Task: estimate the PET-OMAD-S+D3(BJ) (machine-learned potential) result for NaMgAs [P4/nmm, tetragonal].
Answer: average volume per atom 21.4 Å^3/atom
Experiment gives it a volume of 23.18 Å³/atom (diffraction).

Q: What does WC give for zircon-type LuVO4 (remark: doubtful: it includes the strain energy of another functional's geometry)?
A: The formation energy from the elements is -3.12 eV per atom.

Q: What does PET-OMAD-S (machine-learned potential) give for In2GaP3 [I-4m2]?
A: The average volume per atom is 23.6 Å^3/atom.

Q: What does GW (G₀W₀@PBEsol) give for MgO [Fm-3m, cubic] (biaxially strained by -1% in the (110) plane)?
A: The calculated electronic band gap is 7.36 eV.
Measurements on unstrained MgO (Fm-3m) find a band gap of 7.8 eV.

Q: What does PET-OMat-S (machine-learned potential) give for A15 Mo3Al?
A: The average volume per atom is 15.3 Å^3/atom.

Q: What does PBEsol give for SrAl4 [I4/mmm, tetragonal]?
A: The single-crystal elastic constant C33 is 126.5 GPa, the single-crystal elastic constant C44 is 18.05 GPa, the Hill-averaged Poisson ratio is 0.322, the longitudinal wave speed cL in a polycrystal is 5.454 km/s, the polycrystalline shear wave velocity is 2.796 km/s and the Debye temperature ΘD from the average sound velocity is 334.0 K.

Q: What does r2SCAN give for Heusler ZrCu2Al?
A: The single-crystal elastic constant C44 is 70.39 GPa, the Hill-averaged Poisson ratio is 0.329, the longitudinal wave speed cL in a polycrystal is 5.586 km/s, the polycrystalline shear wave velocity is 2.819 km/s and the Debye temperature ΘD from the average sound velocity is 382.2 K.

Task: estimate the PBE result for δ-HfN (under 5 GPa).
Answer: average DOS within approximately ±0.2 eV of the Fermi level 0.292 states/eV per atom and average band velocity magnitude at EF 11.36 10⁵ m/s

Task: estimate the PBEsol result for TaSiC2 [P3m1, trigonal].
Answer: single-crystal elastic constant C13 118.7 GPa, single-crystal elastic constant C33 392.8 GPa, single-crystal elastic constant C44 68.57 GPa, Hill-averaged Poisson ratio 0.293, longitudinal wave speed cL in a polycrystal 6.560 km/s and polycrystalline shear wave velocity 3.552 km/s

Q: What does PBEsol give for InGaPAs [R3m, rhombohedral]?
A: The Hill shear modulus is 36.49 GPa, the Young's modulus E in the Hill approximation is 92.73 GPa, the single-crystal elastic constant C11 is 122.0 GPa, the single-crystal elastic constant C12 is 42.52 GPa and the single-crystal elastic constant C13 is 35.82 GPa.

Task: estimate the AM05 result for NbRuNiSi2 [I-4m2, tetragonal] (remark: doubtful: it includes the strain energy of another functional's geometry).
Answer: formation energy from the elements -0.57 eV per atom

Q: What does GW (G₀W₀@PBEsol) give for cubic Na2S (biaxially strained by +1% in the (001) plane)?
A: The calculated minimum direct band gap is 4.152 eV.

Task: estimate the WC result for Hf2Li [I4/mmm].
Answer: average DOS within approximately ±0.2 eV of the Fermi level 0.558 states/eV per atom and average band velocity magnitude at EF 4.195 10⁵ m/s

Q: What does PBE give for GaAl2PAs2 [Cm, monoclinic]?
A: The average volume per atom is 22.8 Å^3/atom.

Task: estimate the PBEsol result for NbW [P4/mmm, tetragonal] (superlattice, 3/3 stacking).
Answer: ρλ along the c-axis 10.13 10⁻¹⁶ Ω m²

Q: What does PBEsol give for B1 LiCl (under 4 GPa)?
A: The direction-averaged hole mass mh (harmonic mean) is 1.170 m_0.

Q: What does MACE-MPA-0 (machine-learned potential) give for Sc2GaN3 [Immm, orthorhombic]?
A: The average volume per atom is 10.9 Å^3/atom.

Q: What does GW (G₀W₀@LDA) give for cubic K3Sb [Fm-3m]?
A: The calculated minimum direct band gap is 1.363 eV.
When K3Sb (Fm-3m) is measured, the band gap is 1.4 eV (cubic, p-type).

Q: What does GFN1-xTB (tight binding) give for GeC [R-3m] (-1.2% biaxial strain in the (0001) plane)?
A: The calculated minimum direct band gap is 1.410 eV.

Q: What does PBE give for rock salt SrSe (under uniaxial strain of -2.4% in the [110] direction) (remark: doubtful)?
A: The electron effective mass is 0.38 m_0.

Q: What does PET-MAD-S 1.6 (machine-learned potential) give for zinc blende GaAs [F-43m, cubic] (biaxially strained by -3% in the (001) plane)?
A: The average volume per atom is 22.0 Å^3/atom.
Experiment gives unstrained GaAs (F-43m) a volume of 22.59 Å³/atom (diffraction).

Q: What does GW (G₀W₀@PBE) give for sphalerite (ZnS) (+2.4% equibiaxial strain in (001), other strain components zero)?
A: The calculated minimum direct band gap is 3.095 eV.
In experiments on unstrained ZnS (β, F-43m), the band gap is 3.6 eV (0 K).

Task: estimate the r2SCAN result for AuIn2Sn [P-6m2, hexagonal] (constrained to the AuAg2Sn lattice) (remark: doubtful).
Answer: average band velocity magnitude at EF 11.34 10⁵ m/s

Q: What does PBE0 give for KYO2 [R-3m, rhombohedral]?
A: The calculated minimum direct band gap is 6.633 eV.

Q: What does LDA give for ScAlN2 [R-3m, rhombohedral]?
A: The single-crystal elastic constant C33 is 536.6 GPa, the single-crystal elastic constant C44 is 154.9 GPa, the Hill-averaged Poisson ratio is 0.218, the longitudinal wave speed cL in a polycrystal is 10.42 km/s, the polycrystalline shear wave velocity is 6.257 km/s and the Debye temperature ΘD from the average sound velocity is 974.0 K.

Task: estimate the PBE0 result for ScInN2 [P4/mmm, tetragonal] (strained +3.6% in shear between [001] and [110]).
Answer: calculated minimum direct band gap 2.687 eV

Task: estimate the PET-OMAD-S (machine-learned potential) result for Y3Mg2Tl [P-3m1, trigonal].
Answer: polycrystalline shear wave velocity 1.918 km/s and Debye temperature ΘD from the average sound velocity 215.1 K

Task: estimate the rSCAN result for TaNbC2 [P4/mmm].
Answer: calculated electronic band gap 0.00 eV

Q: What does PBEsol give for LiGaAs [P63/mmc]?
A: The lowest zone-centre optic mode frequency (negative when imaginary) is 64.19 cm^-1.

Task: estimate the PBEsol result for V [Im-3m, cubic] (under 16 GPa).
Answer: average volume per atom 12.1 Å^3/atom
Measurements on V (Im-3m) at ambient pressure find a volume of 13.78 Å³/atom (diffraction).

Q: What does rev-vdW-DF2 give for cubic ReO3 [Pm-3m, cubic] (biaxially strained by +2.4% in the (001) plane) (remark: doubtful)?
A: The average DOS within approximately ±0.2 eV of the Fermi level is 0.244 states/eV per atom.

Q: What does PBEsol give for KSnSb [P6_3mc, hexagonal] (remark: doubtful)?
A: The lowest zone-centre optic mode frequency (negative when imaginary) is 29.63 cm^-1.